Calculated properties

compound; space group; system; theory; remark; result; experiment
CoCu8; I4/mmm; -; PET-OMat-S (machine-learned potential); -; incompressibility 147 GPa; -
A15 Nb3Si; -; uniaxially strained by +2.4% along [001], zero transverse strain; LDA; -; calculated VBM–CBM gap 0.00 eV; unstrained Nb3Si (A15, Pm-3n): band gap 0 eV (a metal, no gap)
sodium indium chloride (Na3InCl6); R-3; -; PBEsol; -; me* 0.61 m_e; -
cesium actinium telluride (CsAcTe2); P63/mmc; -; SCAN+rVV10; -; hole effective mass (harmonic mean over directions) 0.714 m_e; -
CH4N2S; P21/c; -; rVV10; -; hole effective mass (harmonic mean over directions) 3.060 m_e; -
lead magnesium tin sulfide (Pb2MgSnS4); R-3m; -; PBEsol; -; lowest zone-center optical phonon frequency (negative if imaginary) 41.27 cm⁻¹; -
cadmium bismuth chloride (Cd2BiCl); R3m; -; r2SCAN; -; "density of states within about 0.2 eV of the Fermi energy 0.177 states/eV per atom; mean Fermi speed 3.663 10⁵ m/s"; -
Mg2SnGe2O8; C2/m; -; mBJ; doubtful; hole effective mass (harmonic mean over directions) 3.735 m_e; -
calcium bismuth hafnium oxide (CaBi2HfO6); R3; -; r2SCAN; -; "c33 103.8 GPa; c44 32.44 GPa; Poisson's ratio (Voigt–Reuss–Hill average) 0.367; longitudinal acoustic velocity (polycrystalline average) 3.750 km s⁻¹; transverse acoustic velocity vT in polycrystalline form 1.720 km s⁻¹; θD from elastic constants 234.5 K"; -
TaMoSi2C4; P3m1; -; r2SCAN; -; "density of states within about 0.2 eV of the Fermi energy 0.397 states/eV per atom; GH 93.85 GPa; VRH Young's modulus 245.8 GPa; c11 385.9 GPa; c12 131.7 GPa; c13 125.8 GPa"; -
Mn-Pt-Co compound MnPt2Co3; C2/m; uniaxially strained by +1.5% along [010], zero transverse strain; HISS; -; magnetic moment 1.84 Bohr magnetons per atom; -
AmOBr; -; 2D form, biaxial in-plane strain ε = +0.75%; LDA+U+SOC; -; conduction band minimum below the vacuum level 4.37 eV; -
Ce2Se2BrCl; P-4m2; under uniaxial strain of +2% in the [001] direction; PBEsol+SOC; -; "density of states within about 0.2 eV of the Fermi energy 2.759 states/eV per atom; maximum local spin moment 0.872 Bohr magnetons; largest single-atom μ_orb (magnitude) 1.067 Bohr magnetons"; -
CoPd7; I4/mmm; -; EAM (force field); -; "GH 55.46 GPa; VRH Young's modulus 152.3 GPa; c11 243.5 GPa; c12 180.1 GPa; c13 178.4 GPa; c33 241.9 GPa"; -
lutetium copper oxide (Lu2CuO4); I4/mmm; -; MACE-MPA-0 (machine-learned potential); -; enthalpy of formation -2.87 eV per atom; -
BaSiF6; Fm-3m; -; r2SCAN; -; cell volume per atom 19.6 A^3/atom; BaSiF6 (R-3m): volume 13.08 Å³/atom (diffraction)